Calculated properties

DFT-LDA gives SnCl₃Br (Pmn2₁) (P = 1.5 GPa) a computed min. direct gap of 2.720 eV.
DD-r2SCANH gives AuPS₂ (Pm) ((100) plane strained biaxially by +2%) a computed min. direct gap of 1.832 eV.
N12-SX predicts that magnesium germanium nitride (R3m) has a computed min. direct gap of 1.699 eV. When MgGeN2 (Pna21) is measured, the band gap is 4.28 eV (film, optical transmittance).
r2SCANh predicts that CaSi₂O₅ (C2/c) (in the unit cell of CaGe₂O₅) has a computed min. direct gap of 5.662 eV.
DD-r2SCANH gives LaPbSbO6 (P312) (at 5 GPa) a computed min. direct gap of 4.988 eV.
B1WC predicts that InBPSb (R3m) (uniaxial [0001] strain of -1.5%, laterally clamped) has a computed min. direct gap of 1.397 eV.
DD-RSH-CAM predicts that ordered BeHg₀.₅Zn₀.₅S₂ (Cm) (in the unit cell of Be₂HgZnSe₄) has a computed min. direct gap of 2.824 eV.
r2SCANh predicts that TlSbF₄ (C2) has a computed min. direct gap of 5.117 eV.
r2SCAN+rVV10 predicts that arsenic(III) selenide (C2/m) (under uniaxial strain of -1.5% in the [100] direction) has a computed min. direct gap of 0.778 eV. Experiment gives unstrained As2Se3 (phase not stated) a smallest direct gap of 2.2 eV (single crystal, optical absorption and photoconduction).
HSE06 hybrid DFT gives half-Heusler TiCoAs (F4̄3m) a computed min. direct gap of 2.691 eV.
SOGGA11-X predicts that zinc-blende Si₀.₅Ge₀.₅ (+2% equibiaxial strain in (110), other strain components zero) has a computed min. direct gap of 3.576 eV.
evGW0@r2SCAN predicts that InGa2BN4 (R3m) has a computed min. direct gap of 2.018 eV.
optB86b-vdW gives Ba₂Y₂O₅ (C2/m) (under uniaxial strain of -4.5% in the [100] direction) a computed min. direct gap of 2.853 eV.
WC predicts that ZnSiN2 (I-42d) (+2% biaxial strain in the (110) plane) has a computed min. direct gap of 3.192 eV.
DD-RSH-CAM gives YScInN₃ (P3m1) (-2.25% equibiaxial strain in (101̄0), other strain components zero) a computed min. direct gap of 3.178 eV.
TASK gives MgInAlTe₄ (I4̄) a computed min. direct gap of 2.624 eV.
HSE06 hybrid DFT predicts that PbSi₇C₈ (P4̄m2) has a computed min. direct gap of 1.598 eV.
HSE06 hybrid DFT predicts that B₅N₂P₂As (I4̄m2) has a computed min. direct gap of 1.038 eV.
HSE06 hybrid DFT gives NaZn₂AlS₄ (I4̄2m) a computed min. direct gap of 3.638 eV.
DD-PBE0+SOC gives BaBiSe₃ (C2/m) a computed min. direct gap of 1.123 eV.
MGGAC predicts that AuGaSe₂ (P4₂/m) ((110) plane strained biaxially by +1%) has a computed min. direct gap of 3.462 eV.
r2SCAN meta-GGA gives hafnium triselenide (P2₁/m) ([100]–[010] shear strain: +0.75%) a computed min. direct gap of 0.828 eV.
LMBJ gives BaMoO4 (I41/amd) a computed min. direct gap of 4.958 eV. Experimentally, BaMoO4 (scheelite, I41/a) has an optical gap of 4.5 eV (powder, ball-milled 5 h at 500 rpm, crystallite size 24 nm, UV-Vis absorption).
DD-PBE0 gives BaBi₂Al₂O₇ (R32) a computed min. direct gap of 5.898 eV.